{"formula": "RbYO2", "sg": "R-3m", "xc": "HSE06", "computed energy band gap [eV]": 5.16}
{"formula": "K2CuPd3O6", "sg": "R-3m", "xc": "r2SCAN", "computed energy band gap [eV]": 0.00}
{"formula": "Co3H3Te2O12", "sg": "P1", "xc": "r2SCAN+rVV10", "computed energy band gap [eV]": 0.16}
{"formula": "KClO3", "sg": "Pnma", "xc": "PBEsol", "computed energy band gap [eV]": 5.51, "lab value": "KClO3 (P21/m): band gap = 8.0 eV (reflection and photoemission yield spectra)"}
{"formula": "Na2MnH2O", "sg": "Cc", "xc": "HSE06", "computed energy band gap [eV]": 3.36}
{"formula": "MgIn2Te4", "sg": "I-4", "xc": "HSE06", "computed energy band gap [eV]": 1.85}
{"formula": "LaBiO2Te", "sg": "Cmcm", "xc": "HSE06", "computed energy band gap [eV]": 1.64}
{"formula": "NaBe(CO3)(OH)", "sg": "P21", "xc": "HSE06", "computed energy band gap [eV]": 7.03}
{"formula": "CuScS2", "sg": "P3m1", "xc": "r2SCANh", "computed energy band gap [eV]": 1.77, "lab value": "band gap = 2.05 eV (powder, diffuse reflection spectroscopy)"}
{"formula": "Ni2RuSe6", "sg": "P21/c", "xc": "r2SCAN", "computed energy band gap [eV]": 0.20}
{"formula": "KPt2Se3", "sg": "R-3m", "xc": "HSE06", "computed energy band gap [eV]": 1.56}
{"formula": "YbBeO2", "sg": "I-42d", "xc": "HSE06", "computed energy band gap [eV]": 3.06}
{"formula": "YB3O6", "sg": "Ibam", "xc": "r2SCAN", "computed energy band gap [eV]": 5.64}
{"formula": "Cu2Ti2O5", "sg": "C2/m", "xc": "HSE06", "computed energy band gap [eV]": 2.46}
{"formula": "S4I", "sg": "C2/c", "xc": "r2SCAN+D4", "computed energy band gap [eV]": 1.92}
{"formula": "UAsTe", "sg": "P4/nmm", "xc": "r2SCAN+rVV10", "computed energy band gap [eV]": 0.00, "lab value": "UAsTe (UGeTe type, I4/mmm): band gap = 0 eV (metallic, no gap)"}